Computed values

EAM (force field) predicts that dhcp copper (+1.5% uniaxial strain along [11-20]) has a volume per atom of 12 Å³ per atom. In the lab, unstrained Cu (Fm-3m) shows a volume of 11.81 Å³/atom (diffraction).